## ordered Ba$_{0.5}$Sr$_{0.5}$ZnSi$_{0.5}$Ge$_{0.5}$ (P3m1)
PET-MAD-S 1.6 (machine-learned potential) results
lowest optical phonon at the zone centre (negative if imaginary): 75.91 cm⁻¹

## B$_4$P$_3$Sb (P3m1)
BEEF-vdW results
remark: without LO-TO splitting
highest zone-center phonon frequency: 789 cm-1

## Mg$_2$Si (dimagnesium silicide) (P4/nmm)
vdW-DF3-opt2 results
volume: 19.9 Å³/atom
measured: Mg2Si (Fm-3m): volume 21.34 Å³/atom (diffraction)

## Ti2TaAl3 (Cmmm)
PBEsol results
longitudinal speed of sound in a polycrystal: 6.202 km/s
transverse speed of sound in a polycrystal: 3.547 km/s
elastic Debye temperature: 466.6 K